DFT-PBEsol predicts that trigonal Y₂InGa₃N₆ (P31m) (-3% (0001) biaxial strain) has an atomic volume of 13.7 A^3/atom.

DFT-PBE predicts that ScYO3 (P3m1) has a formation energy of -3.47 eV atom⁻¹.

DFT-PBE gives rhombohedral Zr₃Si₃N₈ (R3) (+1% [0001] uniaxial strain) an average lateral strain of -0.289 %.

DFT-PBE gives orthorhombic BaPbTi₂O₆ (Pmm2) (shear strain of +4.5% between the [001] and [010] directions) a calculated energy gap of 2.12 eV.

SevenNet-l3i5 (machine-learned potential) predicts that Mg3Zn5O8 (P3m1) (P3m1 order with 12% unlike pairs) has an atomic volume of 12.3 A^3/atom.

DFT-PBE gives monoclinic Cd₅ZnSSe₅ (Pm) a formation energy of -0.62 eV atom⁻¹.

DFT-PBE gives monoclinic HfZrN₂ (C2/m) (-2.4% [010] uniaxial strain) a density of states within about 0.2 eV of the Fermi energy of 0.308 states/eV per atom, a total energy per atom referenced to zero strain of 7.661 meV/atom and a uniaxial stress (tension positive) of -8.802 GPa.

PBEsol+D3 predicts that trigonal Bi₃Te₂Se (P3m1) (+1% (0001) biaxial strain) has a calculated energy gap of 0.00 eV.

DFT-r2SCAN predicts that orthorhombic SrV₆O₁₆ (Amm2) has a maximum local spin moment of 0.000 Bohr magnetons.

Measurements on SnPSe3 (Pc) find a band gap of 2.0 eV (77 K). HSE06@PBE predicts that monoclinic SnPSe₃ (C2/m) has a calculated lowest direct bandgap of 1.098 eV.

DFT (LDA) predicts that cubic Mg₃Cu₃P₄ (P4̄3m) (in the unit cell of Mg₃Cu₃As₄) has a density of states within about 0.2 eV of the Fermi energy of 0.540 states/eV per atom.

In experiments on unstrained Al2O3 (C2/m), the volume is 9.37 Å³/atom (diffraction). PET-MAD-S 1.6 (machine-learned potential) gives θ-Al2O3 (C2/m) (+2% biaxial strain in the (001) plane) an atomic volume of 9.7 A^3/atom.